We ran HSE06 on příbramite (CuSbSe2) and found that its calculated E_gap is 0.88 eV. In the lab, it shows an optical gap of 1.04 eV (taken as an indirect gap, at an unstated temperature, by diffuse reflectance, on a powder).
When Ti4GaC3 MAX phase is calculated with r2SCAN, the formation enthalpy is -0.94 eV per atom.